Calculated properties

r²SCAN+D3(BJ) predicts that an intermetallic LaPtInGa2(100) slab (P4/nmm, #129) (film thickness 4.4 Å) has an E_surf of 1.27 J/m². v2-sregTM gives the (010) surface of BaSnCuSe3 (P21/m) (8.3 Å film) (remark: doubtful: the cells may differ in a second way, such as a distortion that only some of them made, so their differences needn't come from the stated change) a computed band-gap energy of 0.67 eV. HSE gives an intermetallic Mg4IrRh3(10-10) slab (R-3m, #166) (film thickness 5.0 Å) a computed band-gap energy of 0.00 eV. HSE predicts that Na_{Ca} in ordered Sr0.75Ca0.25F2 (I4/mmm, #139) (1 of 4 replaced) has a computed widest DOS gap near the Fermi level EF of 8.431 eV, a computed electronic gap between occupied and empty levels of 0.256 eV, a net spin magnetisation per cell of 1 μ_B and a maximum spin magnetic moment on a single atom of 0.116 μ_B. AM05 predicts that a neutral H vacancy in Cs2NaMnH6 (P-3m1) (30-atom cell) has a net spin magnetisation per cell of 9 μ_B and a maximum spin magnetic moment on a single atom of 4.042 μ_B. PBEsol+DMFT gives ordered VCl1.5Br1.5 (P-62m, #189) a largest lasting magnetic moment of any d shell in the paramagnetic regime of 1.964 μ_B and a largest instantaneous d-shell moment m_inst of 2.287 μ_B. In the lab, LaB2C2 (P4/mbm) shows a = 5.402, c = 3.959 Å (diffraction). r²SCAN predicts that LaB2C2 (P4/mbm, #127) has a ρ_calc of 5.281 g/cc, an average nearest-neighbor distance ⟨dNN⟩ of 1.796 Å, an a of 5.393 Å, a lattice constant c of 3.990 Å and a mean separation ⟨d⟩ between lanthanum and its 16 closest neighbors of 2.866 Å. r²SCAN gives a (11-20) slab of La2PdAgGe2 (lanthanum palladium silver germanide) (P-6m2, #187) (film thickness 6.6 Å) an electronic density of states near the Fermi level (within about 0.2 eV) of 0.792 states/eV per atom. HSE predicts that an ordered Mg0.25Hg0.75Se0.25Te0.75(11-20) slab (R3m, #160) (film thickness 9.1 Å) has a computed min. direct gap of 1.643 eV. GGA-PBEsol predicts that a neutral Ni vacancy (site 3 of 4) in Pt2PdNi9 (P4/mmm) (48-atom cell, from the pure elements) has a ΔEf of 1.48 eV. r²SCAN gives an intermetallic Pd5Cu4(110) slab (I4/mmm, #139) (film thickness 17.0 Å) an average nearest-neighbor distance ⟨dNN⟩ of 2.621 Å, a vertical distance between the film's topmost and bottommost nuclei of 15.26 Å and a smallest interatomic separation of 2.571 Å. r²SCAN predicts that a (110)-oriented slab of intermetallic La2AuCu (around 8 Å in thickness, indices relative to the ordered structure's axes, outermost Au exchanged for Pt) has an electronic density of states near the Fermi level (within about 0.2 eV) of 0.790 states/eV per atom.